Calculated properties

When BiRuO3 (R3m) is calculated with GGA-PBEsol, the volume is 12.6 Å³/atom.
When PdPt (P4/mmm) (lattice fixed to that of NiPt) is calculated with GGA-PBEsol, the lowest optical phonon at the zone centre (negative if imaginary) is 218.1 cm⁻¹.
We ran PW91 on TiSi2O6 (C222) (+3% biaxial strain in the (001) plane) and found that its volume is 16.3 Å³/atom.
We ran r²SCAN on ε-diindium trisulfide and found that its calculated smallest direct gap is 1.053 eV. In the lab, In2S3 (β, tetragonal, spinel type, I41/amd) shows a smallest direct gap of 2.03 eV.
We ran GGA-PBE on PtRuNi2Si4 (Pm) (+0.8% (001) biaxial strain) and found that its longest distance from Ni to its first shell of neighbours is 2.859 Å and its strain normal to the (001) plane is -0.694 %.
When AlY6Li (P-6m2) is calculated with GGA-PBE (remark: without LO-TO splitting), the highest zone-center phonon is 312 cm-1.
We ran PBEsol+D3(BJ) on CsNO (Amm2) and found that its density of states within about 0.2 eV of the Fermi level is 1.278 states/eV per atom and its mean Fermi velocity is 1.920 10⁵ m/s.
When beta-trigermanium tetranitride (P63/m) (-3.6% (0001) biaxial strain) is calculated with GGA-PBEsol (remark: without LO-TO splitting), the highest zone-center phonon is 952 cm-1. Measurements on unstrained Ge3N4 (Fd-3m) find a highest zone-centre phonon of 856 cm⁻¹ (powder, Raman spectroscopy).
We ran PET-MAD-S 1.6+D3(BJ) (machine-learned potential) on SiO2 (silicon(IV) oxide) (Fd-3m) and found that its volume is 16.8 Å³/atom. In experiments on it, the volume is 15.04 Å³/atom (diffraction).
We ran HSE06@PBE on ordered In0.25Ga0.75Te (P3m1) (uniaxial [1-100] strain of +1%) and found that its calculated smallest direct gap is 0.704 eV.
We ran GGA-PBE on monoclinic HfO2 (P21/c) (+1% biaxial strain in the (001) plane) and found that its volume is 11.8 Å³/atom. When unstrained HfO2 (P21/c) is measured, the volume is 11.53 Å³/atom (diffraction).
When 15R-SiC (R3m) (+1.5% biaxial strain in the (0001) plane) is calculated with GGA-PBEsol, the electron effective mass is 0.34 m_e. Measurements on unstrained SiC (15R, R3m) find an electron mass of 1 m_e.
We ran r²SCAN on Nb2CN (Pm) (-2% (100) biaxial strain) and found that its density of states within about 0.4 eV of the Fermi level is 0.351 states/eV per atom, its energy relative to the unstrained cell is 16.10 meV/atom and its mean in-plane stress, positive in tension is -11.94 GPa.
We ran GGA-PBEsol on cubic perovskite rubidium calcium trifluoride and found that its lowest optical phonon at the zone centre (negative if imaginary) is 52.69 cm⁻¹.
When Y2PCl3 (P4/mmm) (-3% (100) biaxial strain) is calculated with PET-MAD-S 1.6 (machine-learned potential), the volume is 25.7 Å³/atom.
When LaFeNi4 (P-6m2) is calculated with WC, the density of states within about 0.2 eV of the Fermi level is 0.997 states/eV per atom, the spin polarisation near the Fermi level is -56.96 % and the largest spin moment on one atom is 2.527 μB. Experiment gives LaFeNi4 (alloy, P6/mmm) an ordered moment of 2.11 μB (for Fe, 20 K, neutron powder diffraction).
We ran HSEsol on LaBiIn2O6 (P-3m1) and found that its calculated band gap is 2.47 eV.
When ordered Sn0.4Si0.6C (P3m1) is calculated with GGA-PBE, the electron effective mass is 0.40 m_e.
When PtAl4 (Ccce) is calculated with GGA-PBEsol, the density is 5.786 g/cm³, the mean distance to the nearest neighbour is 2.537 Å, the lattice constant a is 5.452 Å, the lattice constant b is 11.54 Å, the lattice constant c is 5.531 Å and the mean distance from the Pt site to its 8 nearest neighbours is 2.555 Å.
When PdNi3 (P4/mmm) (uniaxial [110] strain of -1.2%) is calculated with revPBE, the calculated band gap is 0.00 eV.
When ordered Ta0.5Nb0.5C (P4/mmm) (pressure: 5 GPa) is calculated with GGA-PBE, the density of states within about 0.2 eV of the Fermi level is 0.331 states/eV per atom and the mean Fermi velocity is 8.717 10⁵ m/s.
We ran r²SCAN on CoNbF6 (P42/mcm) and found that its largest spin moment on one atom is 2.800 μB.
We ran r2SCAN+rVV10 on Al3NSb2 (P3m1) (-3.6% (0001) biaxial strain) (remark: doubtful) and found that its density of states at the Fermi level is 0.372 states/eV per atom.
When AuPdNi2 (I-4m2) is calculated with GGA-PBEsol, the Drude plasma energy (along c) is 5.255 eV, the resistivity times mean free path, ρλ (mean over directions) is 6.539 10⁻¹⁶ Ω m², the resistivity times mean free path, ρλ (in the basal plane) is 6.356 10⁻¹⁶ Ω m² and the resistivity times mean free path, ρλ (along c) is 6.937 10⁻¹⁶ Ω m².
When D019 Ti3Ga (uniaxial [11-20] strain of +0.75%) is calculated with r²SCAN, the lattice constant a is 5.678 Å, the lattice constant c is 4.613 Å, the density is 5.470 g/cm³, the mean distance to the nearest neighbour is 2.781 Å, the shortest distance from Ti to its first shell of neighbours is 2.773 Å and the longest distance from Ti to its first shell of neighbours is 2.954 Å. Measurements on unstrained Ti3Ga (Ni3Sn type, P63/mmc) find a = 5.75 Å.
When Ti2Ga2SnGe (P4mm) is calculated with SevenNet-l3i5 (machine-learned potential), the shear modulus (Hill average) is 28.58 GPa, the Young's modulus (Hill average) is 77.04 GPa, the elastic constant C11 is 92.00 GPa, the elastic constant C12 is 59.42 GPa, the elastic constant C13 is 68.00 GPa and the elastic constant C33 is 265.6 GPa.
When PbSnAs2 (R3m) (on the lattice of PbSnP2) is calculated with PBE+D3(BJ), the mean distance to the nearest neighbour is 2.632 Å and the mean distance from the As site to its first shell of neighbours is 2.673 Å.
When Sb2Sr2CaZn2O8 (I4/mmm) is calculated with LDA, the density of states within about 0.4 eV of the Fermi level is 0.130 states/eV per atom.
When TaNbN2 (P-3m1) is calculated with PET-OMAD-S (machine-learned potential), the bulk modulus is 305 GPa.
When ordered Sn1.5Ge3.5C (Cm) is calculated with r²SCAN, the formation energy is 0.47 eV/atom.
When Ag3Cu2NiPb2 (Amm2) is calculated with GGA-PBE, the volume is 18.8 Å³/atom.
When ordered Ga0.5Al0.5N (P3m1) (+1.6% (0001) biaxial strain) is calculated with LDA, the hole mass (harmonic mean over directions) is 0.575 m_e, the energy relative to the unstrained cell is 7.544 meV/atom and the mean in-plane stress, positive in tension is 6.869 GPa.